We ran r2SCAN on trigonal As<sub>4</sub>CMoW<sub>4</sub> (space group P3m1) (-0.75% biaxial strain parallel to (11-20)) and found that its N(E) within ~0.2 eV of E<sub>F</sub> is 0.380 states/eV per atom, its E<sub>strain</sub> is 2.475 meV atom⁻¹ and its mean in-plane normal stress in the tension-positive convention is -3.622 GPa.
When a 2D sheet of CeTe<sub>3</sub> (cerium tritelluride) (+1% in-plane biaxial strain) is calculated with PBE (remark: doubtful), the net magnetic moment μ is 0.17 μ_B/atom.
When rock-salt sodium chloride (space group Fm-3m) is calculated with PBEsol, the V/N is 21.9 A^3/atom. In the lab, it shows a volume of 22.19 Å³/atom (diffraction).
When monoclinic C<sub>3</sub>HfMoTa (space group C2/c) (-2% uniaxial deformation along [010]) is calculated with PBE, the V/N is 11.2 A^3/atom.
When buetschliite (C<sub>2</sub>CaK<sub>2</sub>O<sub>6</sub>) (-1% biaxial strain parallel to (0001)) is calculated with SCAN, the E<sub>strain</sub> is 1.331 meV atom⁻¹ and the mean in-plane normal stress in the tension-positive convention is -1.447 GPa.
We ran HSE06 on BaGaGeH (space group P3m1) (on the lattice of SrGaGeH) and found that its calculated smallest valence-to-conduction band gap at the same k-point is 1.276 eV.
When AlCoK₂F₇ (space group Imma) is calculated with r2SCAN, the net magnetic moment μ is 0.00 μ_B/atom.
We ran HSE06 on rutile-type ZrO2 (space group P42/mnm) and found that its calculated smallest valence-to-conduction band gap at the same k-point is 5.228 eV. Experimentally, ZrO2 (monoclinic, P21/c) has a smallest direct gap of 5.3 eV (electron energy loss spectroscopy).
We ran PBE on trigonal As<sub>2</sub>Li<sub>3</sub>Na<sub>3</sub> (space group P3m1) and found that its a-axis length is 4.798 Å, its length of lattice vector c is 8.466 Å, its mass density is 2.357 g/cm³ and its ⟨d<sub>NN</sub>⟩ is 2.771 Å.
When trigonal S<sub>5</sub>Se<sub>3</sub>VW<sub>3</sub> (space group P3m1) is calculated with PBEsol (remark: doubtful: it includes the strain energy of another functional's geometry), the E<sub>f</sub> is -0.83 eV per atom.
When YTaO4 (space group Cmmm) is calculated with PBEsol, the E<sub>f</sub> is -3.23 eV per atom. Experimentally, YTaO4 (M' monoclinic, P2/c) has a formation enthalpy of -2067 kJ/mol (powder, 298 K, oxide melt solution calorimetry with literature oxide enthalpies).
We ran PET-OMAD-S+D3(BJ) (machine-learned potential) on tetragonal HfSb<sub>2</sub>SrTe<sub>2</sub> (space group P4mm) (-2.25% biaxial strain parallel to (100)) (remark: without LO-TO splitting) and found that its highest phonon wavenumber at q = 0 (without LO–TO splitting) is 176 cm^-1.
When LiAsF6 (space group R-3) (+3% biaxial strain in the (10-10) plane) is calculated with PBE, the calculated VBM–CBM gap is 4.91 eV.
When In3Ga2P4As (space group R3m) (+0.75% uniaxial strain along [0001]) is calculated with SevenNet-0 (machine-learned potential), the E<sub>strain</sub> is 0.333 meV atom⁻¹ and the σ<sub>uniaxial</sub> (tensile > 0) is 0.568 GPa.
We ran PET-OMAD-S (machine-learned potential) on trigonal MoN<sub>2</sub>W (space group P-3m1) (-3.6% uniaxial deformation along [0001]) and found that its E<sub>strain</sub> is 21.80 meV atom⁻¹ and its σ<sub>uniaxial</sub> (tensile > 0) is -20.15 GPa.
When Zr2HfO6 (space group I4/mmm) (at 1.5 GPa) is calculated with HSE06@PBE, the calculated VBM–CBM gap is 5.43 eV.